| crystal | space group | system | experiment | method | remark | computed energy gap [eV] |
|---|---|---|---|---|---|---|
| diamond cubic silicon | Fd-3m | - | band gap 1.12 eV (diamond structure) | GW (G0W0 from PBE) | - | 1.1 |
| WMo3Te8 | Pmm2 | uniaxial strain ∥ [100]: +1%, transverse dimensions constant | - | HSE06@PBE | - | 1.1 |
| Pd2PtNiGe2 | P-6m2 | - | - | r2SCAN | - | 0.0 |
| ErPt5 | P6/mmm | -1.6% axial strain in the [11-20] direction | - | PBEsol | - | 0.0 |
| CuIn5S4Se4 | Cmm2 | -4.5% axial strain in the [010] direction | CuIn5S4Se4 (phase not stated): band gap 1.3 eV (film, spray pyrolysis) | PBE | doubtful: the gap is so narrow that the bands may be crossed or inverted | 0.1 |
| Sn3S4Se2 | P-3m1 | -0.75% biaxial strain in the (0001) plane | - | revPBE+D3 | - | 0.8 |
| lanthanum scandate | R-3c | - | LaScO3 (Pnma): band gap 6.0 eV (onset of optical conductivity) | HSE06 | - | 5.8 |
| Ca3AsPO8 | R3m | +3% axial strain in the [11-20] direction | - | HSE06@PBE | - | 6.3 |
| MgSn2ZnO4 | P4mm | - | - | r2SCAN | - | 1.6 |
| TiPtS2Se2 | P3m1 | - | - | optB88-vdW | doubtful: so small a gap may close between the k-points | 0.1 |
| KHgCl3 | Pm-3m | at 1 GPa | - | PBE | - | 0.0 |
| In2GaAlO6 | R3 | (11-20) biaxial strain, ε = -0.75% | - | PBE+D3 | - | 2.2 |